DFT results

Within CHGNet 0.3.0 (machine-learned potential), stannite Cu2MnSnSe4 in No. 121 (-1% biaxial strain in the (001) plane) is found to have an atomic volume of 24.1 Å³/atom.
Within GGA-PBEsol, Na2CdZn3AlGaTe8 in P1 is found to have a ρ_calc of 4.833 g/cm³, an average nearest-neighbor distance ⟨d_NN⟩ of 2.677 angstrom, a unit-cell parameter a of 7.301 angstrom, a b-axis length of 7.617 angstrom, a cell parameter along the c axis of 9.095 angstrom and an average distance from the Te site to its first coordination shell of 2.724 angstrom.
Cs2CdSnI6 (cesium cadmium tin iodide) in No. 225 was studied in PBEsol+D3, where its atomic volume equals 42.6 Å³/atom.
Within SevenNet-l3i5 (machine-learned potential), RbAg2YCl6 (rubidium silver yttrium chloride) in No. 148 is found to have a modulus of rigidity (Hill average) of 3.84 GPa, an E_VRH of 10.48 GPa, an elastic stiffness coefficient c11 of 24.36 GPa, an elastic stiffness coefficient c12 of 14.92 GPa, an elastic stiffness coefficient c13 of 7.94 GPa and an elastic stiffness coefficient c33 of 14.92 GPa.
Within r²SCAN, CrB-type YGe (+3.6% shear strain between [010] and [100]) is found to have an average nearest-neighbor distance ⟨d_NN⟩ of 2.825 angstrom, a minimum first-shell distance around Ge of 2.688 angstrom and a longest center-to-vertex distance in the Ge coordination polyhedron of 3.265 angstrom.
Within SevenNet-0 (machine-learned potential), Nd2BiO2 in I4/mmm (remark: without LO-TO splitting) is found to have a highest Γ-point phonon frequency of 384 cm⁻¹.
Within PET-OMat-S+D3(BJ) (machine-learned potential), AgCd2GaSe4 in I-42m is found to have an elastic stiffness coefficient c44 of 20.77 GPa, a Poisson's ratio (Voigt–Reuss–Hill average) of 0.370, a polycrystalline longitudinal sound velocity of 3.599 km/s, an isotropic aggregate V_S of 1.637 km/s and a Debye temperature from elastic constants of 183.9 K.
Within GGA-PBEsol, the Ta-Pt compound TaPt in No. 51 is found to have a Debye temperature from elastic constants of 326.8 K.
Within HSE, Ga3BP4 in R3m is found to have an electron effective mass of 0.25 m0.
Within GGA-PBEsol, LaNb2Ir2 in Fmmm is found to have an electronic density of states near the Fermi level (within about 0.4 eV) of 0.694 states/eV per atom and a Γ-point frequency of the computational cell's topmost phonon branch of 284.0 cm⁻¹.
Within RS-DDH, HfZr2C3 (hafnium zirconium carbide) in No. 156 is found to have a calculated band gap of 0.73 eV.
Within HSE, MgTi2Au3 in P4/mmm is found to have an electronic density of states near the Fermi level (within about 0.2 eV) of 0.486 states/eV per atom, a spin polarisation in the vicinity of the Fermi level of 14.62 % and a maximum local spin moment of 0.892 μB.
AgCuZnSiTe4 in No. 82 was studied in PET-MAD-S 1.6 (machine-learned potential), where its atomic volume equals 28.3 Å³/atom.
Within HSE, ordered Ba0.25Sr0.75Si2 in No. 155 (remark: doubtful: it includes the strain energy of another functional's geometry) is found to have a BaSi2–SrSi2 mixing energy (P4332 endmembers as reference) of 2.185 meV/atom.
Within LMBJ, LaGaTeSe in No. 26 is found to have a harmonic average of the effective mass of holes over crystal directions of 0.303 m0.
ordered ZnSe0.8Te0.2 in No. 119 (-1% biaxial strain in the (100) plane) was studied in r2SCAN+D4, where its total energy per atom referenced to zero strain equals 1.762 meV/atom and its mean in-plane stress (negative in compression) equals -1.207 GPa.
Within r2SCAN+D4, AgSiAs in No. 160 is found to have a calculated lowest direct band-gap energy E_dir of 1.469 eV.
ordered Cs0.25Rb0.5K0.25H in No. 123 (-4.5% biaxial strain in the (001) plane, other dimensions held) was studied in N12, where its calculated lowest direct band-gap energy E_dir equals 2.193 eV.
Zr4Cr in R-3m was studied in HSE, where its calculated band gap equals 0.00 eV.
Within mBEEF, SnSe2 (tin selenide) in No. 227 is found to have an atomic volume of 27.6 Å³/atom. As measured, SnSe2 (P-3m1) has a volume of 25.64 Å³/atom (diffraction).
Within DD-r2SCANH, Li2PbGeS4 in No. 121 (-2.4% uniaxial strain along [001]) is found to have a calculated lowest direct band-gap energy E_dir of 3.536 eV.
RbK3Na2As2 in P3m1 was studied in LDA, where its atomic volume equals 30.6 Å³/atom.
ordered Hf0.25Ti0.75Se2 in No. 1 was studied in MS0, where its atomic volume equals 21.7 Å³/atom.
Within r²SCAN, Pb4CdS5 (lead cadmium sulfide) in No. 166 is found to have a wavenumber of the lowest-lying optical phonon at the Brillouin zone centre (negative if imaginary) of 31.99 cm⁻¹.
Within PET-OMat-S (machine-learned potential), the La-Ni-Ga compound La4NiGa3 in No. 25 is found to have a bulk modulus B of 50 GPa.
Ge3SeTe2 in No. 71 was studied in GGA-PBEsol, where its modulus of rigidity (Hill average) equals 46.35 GPa, its E_VRH equals 110.3 GPa, its Poisson's ratio (Voigt–Reuss–Hill average) equals 0.189, its polycrystalline longitudinal sound velocity equals 4.385 km/s, its isotropic aggregate V_S equals 2.715 km/s and its Debye temperature from elastic constants equals 307.7 K.
Within r²SCAN, Al2AsSb in Pmn21 (at 6 GPa) is found to have a wavenumber of the lowest-lying optical phonon at the Brillouin zone centre (negative if imaginary) of 38.33 cm⁻¹, a lattice thermal conductivity at 300 K, averaged over x, y and z of 28.74 W/(m·K) and a mean phonon thermal conductivity κ_ph at 300 K, excluding phonon-isotope scattering of 29.15 W/(m·K).
Within r2SCAN+rVV10, graphite (C) in No. 194 (started as P63/mmc) is found to have an energy relative to the diamond cubic phase of -67.72 meV/atom.
MgZnPbSnS4 in No. 10 was studied in GGA-PBEsol, where its atomic volume equals 20.6 Å³/atom.
Within MS0, the Hf-Nb-Al compound HfNb2Al in No. 123 is found to have an electronic density of states near the Fermi level (within about 0.2 eV) of 0.947 states/eV per atom and an average electron speed at the Fermi level of 3.076 10⁵ m/s.
Ti4Ni4In2BiSb in No. 82 was studied in HSEsol, where its atomic volume equals 16.8 Å³/atom.
matlockite-type BaFCl in No. 129 (+3.6% shear strain between [001] and [110]) was studied in r2SCAN+D4 (remark: without LO-TO splitting), where its highest Γ-point phonon frequency equals 288 cm⁻¹.